Computed values

[GGA-PBEsol] chalcopyrite cadmium germanium arsenide, ε = +3% along [110], all other strain components zero (remark: without LO-TO splitting): highest optical phonon frequency at Γ = 251 cm^-1; vs measured: CdGeAs2 (I-42d): highest zone-centre phonon = 274 cm⁻¹ (at room temperature, by Raman scattering, on a slice of an ingot)
[PET-MAD-S 1.6 (machine-learned potential)] magnesium copper carbide Mg₂Cu₆C (space group #225) (remark: without LO-TO splitting): highest optical phonon frequency at Γ = 545 cm^-1
[PET-OMat-S+D3(BJ) (machine-learned potential)] Ga₄InPAs₄ (space group #160), under 3 GPa pressure (remark: without LO-TO splitting): highest optical phonon frequency at Γ = 371 cm^-1
[PET-OMAD-S (machine-learned potential)] Mo₂SiGe (space group #38) (remark: without LO-TO splitting): highest optical phonon frequency at Γ = 398 cm^-1
[PET-OMat-S (machine-learned potential)] scandium indium nitride ScInN₂ (space group #10) (remark: without LO-TO splitting): highest optical phonon frequency at Γ = 580 cm^-1
[PET-MAD-S 1.6+D3(BJ) (machine-learned potential)] In3Ga2As2Sb3 (space group R3m) (remark: without LO-TO splitting): highest optical phonon frequency at Γ = 249 cm^-1
[PET-OMAD-S (machine-learned potential)] intermetallic LaCuPdAu (space group #47) (remark: without LO-TO splitting): highest optical phonon frequency at Γ = 149 cm^-1
[GGA-PBEsol] GaInAsSb (space group #25), under uniaxial strain of -1.5% in the [100] direction (remark: without LO-TO splitting): highest optical phonon frequency at Γ = 234 cm^-1
[GGA-PBEsol] anhydrous copper nitroprusside (CuFeC₅N₆O), +2.4% biaxial strain in (001), no Poisson relaxation (remark: without LO-TO splitting): highest optical phonon frequency at Γ = 2195 cm^-1
[LDA+U] magnesium lanthanum hafnium oxide MgLa₂HfO₆ (space group #148), at the lattice parameters of MgLa₂GeO₆ (remark: without LO-TO splitting): highest optical phonon frequency at Γ = 840 cm^-1
[r²SCAN] calcium tin sulfide CaSnS₃ (space group #167) (remark: without LO-TO splitting): highest optical phonon frequency at Γ = 352 cm^-1
[r²SCAN] lithium indium gallium selenide Li₂InGaSe₄ (space group #82), under 4.5 GPa pressure (remark: without LO-TO splitting): highest optical phonon frequency at Γ = 438 cm^-1